First-principles data

D022 TaAl3 (I4/mmm) by BEEF-vdW -> heat of formation -0.33 eV/atom [expt.: formation enthalpy -95.3 kJ/mol (298 K, Knudsen effusion mass spectrometry)]
cesium chromium oxide (Cs2CrO4) (No. 62) by PBE0 -> heat of formation -1.87 eV/atom [expt.: formation enthalpy -1429 kJ/mol (orthorhombic)]
In2Te3 (Imm2) by BEEF-vdW -> heat of formation -0.31 eV/atom [expt.: In2Te3 (F-43m): formation enthalpy -47.4 kcal/mol (298 K, combustion calorimetry)]
B2 MgY by optB86b-vdW -> heat of formation -0.10 eV/atom [expt.: formation enthalpy -25.2 kJ/mol (powder)]
monoclinic GaTe (No. 12) by revTPSS -> heat of formation -0.33 eV/atom [expt.: formation enthalpy -78.8 kJ/mol (298 K, calorimetry)]
tetragonal spinel Mn2ZnO4 by LAK -> heat of formation -2.08 eV/atom [expt.: formation enthalpy -1337 kJ/mol, or -1.9796 eV/atom (hetaerolite, 298.15 K)]
HgCr2S4 (Fd-3m) by BEEF-vdW -> heat of formation -0.58 eV/atom
hexagonal CuSe by SCAN -> heat of formation -0.15 eV/atom [expt.: formation enthalpy -41 kJ/mol (298 K, thermochemical tables)]
CsTa3O12Se2 (No. 164) by DFT-HSE06 -> heat of formation -2.20 eV/atom
rutile FeF2 by DFT-PBEsol -> heat of formation -1.86 eV/atom [expt.: formation enthalpy -2.458 eV/atom (298 K)]
nickel molybdenum oxide (Ni2Mo3O8) (No. 186) by DFT-PBE -> heat of formation -1.53 eV/atom
Gd-Rh compound GdRh (No. 221) by BEEF-vdW, with its ensemble's spread -> heat of formation -0.81 eV/atom [expt.: formation enthalpy -140 kJ/mol, or -0.75 eV per atom (give or take 0.022, by direct synthesis calorimetry)]
C15 Pt2La (No. 227) by BLYP -> heat of formation -1.13 eV/atom
C15 Ir2Nd by r2SCAN+D4 -> heat of formation -0.77 eV/atom [expt.: formation enthalpy -203 kJ/mol (give or take 0.016, by direct synthesis calorimetry)]
rubidium copper vanadium sulfide (RbCu2VS4) (No. 40) by DFT-PBEsol -> heat of formation -0.85 eV/atom
Cd4As2Br3 (No. 205) by vdW-DF-cx -> heat of formation -0.46 eV/atom
α-MoO3 by BEEF-vdW, with its ensemble's spread -> heat of formation -1.91 eV/atom [expt.: formation enthalpy -180 kcal/mol]
Ruddlesden–Popper Ti2Sr3O7 by MS2 -> heat of formation -3.22 eV/atom
iridium sulfide (IrS2) (No. 62) by DFT-PBEsol -> heat of formation -0.50 eV/atom [expt.: formation enthalpy -138 kJ/mol]
Cr3Si-type Mo3Si by rev-vdW-DF2 -> heat of formation -0.30 eV/atom [expt.: formation enthalpy -125.2 kJ/mol (single crystal, 298 K)]
chalcopyrite CdGeP2 (No. 122) by r2SCANh -> heat of formation -0.18 eV/atom [expt.: formation enthalpy -97.2 kJ/mol, or -0.252 eV/atom]
1T-ZrS2 (No. 164) by r2SCAN0 -> heat of formation -1.90 eV/atom [expt.: formation enthalpy -576.9 kJ/mol (at 298 K)]
hexagonal CdSe by revPBE+D3 -> heat of formation -0.51 eV/atom [expt.: formation enthalpy -136.1 kJ/mol (298 K)]
osmium germanide (OsGe2) (No. 12) by r2SCAN0 -> heat of formation -0.18 eV/atom